hybrid DFT (HSE06) gives AuPd₂InSn₄ (No. 164) (fixed AuCu₂InSn₄ cell) a computed bandgap of 0.00 eV.
rev-vdW-DF2 predicts that NbMo₂S₃Se₃ (No. 156) (-1% axial strain in the [11̄00] direction) has a mean density of states in a window of roughly ±0.2 eV centred on EF of 0.315 states/eV per atom, an elastic strain energy of 1.094 meV per atom and a stress along the uniaxial loading direction (positive for tension) of -1.687 GPa.
Experiment gives CrCl3 (monoclinic layered, C2/m) an optical gap of 3.1 eV (optical transmission). DFT (PBEsol) gives CrCl₃ (No. 221) (remark: not the ground state) a computed bandgap of 0.00 eV.
DFT (r2SCAN) gives Pd5AuCu8 (Amm2) (at 10 GPa) a lattice parameter a of 3.971 angstrom, a cell length b of 3.973 angstrom, a c of 22.21 angstrom, a density ρ of 11.72 g/cm3, a mean nearest-neighbor separation of 2.472 angstrom and a minimum first-shell coordination distance d_min of Cu of 2.402 angstrom.
DFT (PBEsol) predicts that Ca₃HfTiO₇ (No. 107) (P = 12 GPa) has a hole effective mass (harmonic mean over directions) of 1.282 m0.
DFT (PBEsol) gives scheelite-type ScVO4 (I41/a) (-0.8% uniaxial strain along [110]) an elastic strain energy of 0.067 meV per atom and a stress along the uniaxial loading direction (positive for tension) of -0.237 GPa.
vdW-DF2 predicts that BaSbO₃ (No. 12) has a V/N of 17.0 Å³ per atom.
rVV10 gives C₁₈H₁₂P₄ (No. 2) a formation enthalpy of 0.12 eV per atom.
r²SCAN+rVV10 gives C9H5N (P-1) (+0.75% biaxial strain in the (001) plane) a computed minimum vertical band gap of 3.156 eV.
hybrid DFT (HSE06) gives Co3Pt3Cu (Cm) (remark: doubtful: it includes the strain energy of another functional's geometry) a formation enthalpy of -0.29 eV per atom.
DFT (r2SCAN) predicts that Fe4Ni3 (I4/mmm) (-2.4% uniaxial strain along [001]) has a mean density of states in a window of roughly ±0.2 eV centred on EF of 0.811 states/eV per atom, an electron spin polarization in an energy window around EF of -67.94 %, a largest atomic spin magnetic moment of 2.867 Bohr magnetons, an elastic strain energy of 3.666 meV per atom and a stress along the uniaxial loading direction (positive for tension) of -3.929 GPa.
TASK predicts that NaNCO (No. 63) (P = 8 GPa) (remark: doubtful) has a hole effective mass (harmonic mean over directions) of 2.774 m0.
r²SCAN+D3(BJ)-ATM gives C₇H₅NO₅ (No. 2) (under biaxial strain of +1.5% in the (001) plane) an average electron effective mass of 3.66 m0.
When Kr (solid, Fm-3m) is measured, the refractive index is 1.346 (at 546.1 nm, solid at the triple point). GW (G₀W₀@HSE06) gives Kr (No. 225) a strong-absorption onset (α = 10 μm⁻¹) of 12.08 eV, an optical reflectance for 589 nm light of 2.382 %, a 589 nm refractive index of 1.365, an extinction coefficient k at 589 nm of 0.000, a 193 nm refractive index of 1.410 and an extinction coefficient k at 193 nm of 0.000.
v2-sregTM predicts that MgRh₄CoGa₂ (No. 123) (+3.6% shear deformation between [001] and [110]) has a magnetization M of 0.33 μB/atom.
hybrid DFT (HSE06) gives Ti₂Ta₃Si₄ (No. 14) a computed bandgap of 0.00 eV.
LC-ωPBE predicts that Cu₂MnHfS₄ (No. 121) (under biaxial strain of +1% in the (010) plane) has a largest atomic spin magnetic moment of 4.483 Bohr magnetons.
DFT (r2SCAN) gives CsSnI₂Br (No. 47) a density ρ of 4.391 g/cm3, a mean nearest-neighbor separation of 3.268 angstrom, a lattice parameter a of 4.577 angstrom, a cell length b of 5.755 angstrom, a c of 8.403 angstrom and a ⟨d⟩ from the Sn site to its 6 NNs of 3.100 angstrom.
vdW-DF3-opt2 predicts that BaSb4O6 (P4/mmm) has a mean density of states in a window of roughly ±0.4 eV centred on EF of 0.145 states/eV per atom.
hybrid DFT (HSE06) predicts that Cu₂ZnBr₂I₂ (No. 1) has a min. optical phonon freq. at Γ (imag. as negative) of 48.80 cm⁻¹.
rVV10 gives C₇H₃ClN₂O₂ (No. 2) (P = 1.5 GPa) a computed bandgap of 2.39 eV.
B3PW91 predicts that RhBiSe (P213) (at 6 GPa) has a computed bandgap of 1.44 eV.
DFT (PBEsol) predicts that Zn₂HfSnO₆ (No. 146) has a V/N of 11.4 Å³ per atom.
DFT (PBEsol) predicts that Bi₂FeAlO₆ (No. 123) has a magnetization M of 0.13 μB/atom.